How well do first-principles methods describe Na5Ca2Al(PO4)4 (Cc)?

Volume
- measured: 12.64 Å³/atom (diffraction)
- calculated, r²SCAN: 12.51 Å³/atom